Simulation summary

Crystal & Symmetry & Case & experimental value & Method & Remark & Volume [Å³ per atom] \\
\hline
W$_2$MnPd$_9$ & P4/mmm & - & - & PET-OMat-S (machine-learned potential) & - & 15.2 \\
VFeCoGa & F$\bar{4}$3m & +0.8% uniaxial strain along [001] & - & MS1 & - & 11.6 \\
Ta$_2$CrZn & P4/mmm & - & - & HSE06 & - & 15.3 \\
SrCd$_6$As$_2$ & P4/mmm & at 3 GPa & - & PET-MAD-S 1.6 (machine-learned potential) & - & 22.0 \\
LiLu$_2$NbO$_6$ & P2$_1$/c & +1.6% biaxial strain in the (010) plane & - & SevenNet-l3i5 (machine-learned potential) & - & 12.3 \\
Cs$_2$AuBi & Cmcm & -3% biaxial strain in the (100) plane & - & MACE-MPA-0 (machine-learned potential) & - & 44.6 \\
In$_2$S & P6$_3$/mmc & - & - & PBEsol & - & 24.6 \\
KTl3I4 & Cmmm & - & - & r2SCAN-L & - & 44.2 \\
Hf$_6$ZrTiAs$_2$ & P4/mmm & - & - & HSE06 & - & 24.0 \\
Hg4SSe3 & P3m1 & - & - & PBEsol & - & 28.2 \\
Ca$_2$La$_2$Pd$_2$CuAg & Cm & - & - & PBEsol & - & 24.3 \\
CsKWBr$_6$ & F$\bar{4}$3m & - & - & LDA+U & - & 28.8 \\
Ir$_3$Co$_2$ & Cmmm & - & - & PBEsol & - & 12.7 \\
Li2SnF6 & R3 & - & - & r2SCAN & - & 11.6 \\
Ta3W3Mo2 & Immm & -1.2% uniaxial strain along [001] & - & r2SCAN & - & 16.4 \\
C$_4$H$_6$I$_2$N$_2$Zn & Cmcm & - & volume 17.37 Å³/atom (220 K, diffraction) & LDA & - & 15.5 \\
NiCu$_3$Al & I4mm & - & - & SG4 & - & 11.7 \\
CdFeC$_2$O$_6$ & R$\bar{3}$ & spins ferromagnetic & - & r2SCAN+rVV10 & - & 10.4 \\
C10H10I2N2Pd & C2/m & - & volume 13.68 Å³/atom (293 K, diffraction) & rVV10 & doubtful: the cell isn't fully relaxed & 12.7 \\
VRhCoIr & Pmmm & - & - & MACE-MPA-0 (machine-learned potential) & - & 13.1 \\
CsPbI$_2$Br & Pmmm & - & CsPbI2Br (P21/m): volume 48.16 Å³/atom (295 K, diffraction) & optB88-vdW & - & 46.5 \\
BaPtO3 (barium platinate) & Cmcm, no. 63 & - & - & SCAN+rVV10 & - & 13.5 \\
Fe$_2$CoPt$_3$ & Cmmm & at 5 GPa & - & PET-OMat-S (machine-learned potential) & - & 12.8 \\
chalcopyrite ZnSiP2 & I-42d & +1.6% biaxial strain in the (001) plane & - & r2SCAN & - & 19.2 \\
K2NiF4-type Ca$_2$SiO$_4$ & - & - & Ca2SiO4 (P21/c): volume 12.32 Å³/atom (diffraction) & rMS-RPBEl & - & 11.0 \\
Ca4Ir2Ni2AlGa & C2 & - & - & MACE-MPA-0 (machine-learned potential) & - & 20.3 \\
Nb$_2$MoIr$_3$Co$_6$ & Pmmm & +1.2% biaxial strain in the (001) plane & - & PET-OMat-S (machine-learned potential) & - & 13.2 \\
Hf$_4$MnRh$_3$ & P4/mmm & +2.4% uniaxial strain along [110] & - & r2SCAN+rVV10+SOC & - & 16.7 \\
HfTiGe$_2$O$_8$ & I$\bar{4}$ & -0.8% biaxial strain in the (001) plane & - & rSCAN & - & 9.8 \\
NbNi$_3$ & Pmmn & - & volume 12.32 Å³/atom (diffraction) & r2SCAN+rVV10 & - & 11.9 \\
In$_3$AlSn$_4$ & Cmmm & - & - & r2SCAN & - & 25.8 \\
CaC$_2$-III & C2/m & - & CaC2 (P-1): volume 16.32 Å³/atom (diffraction) & HSE06 & - & 16.3 \\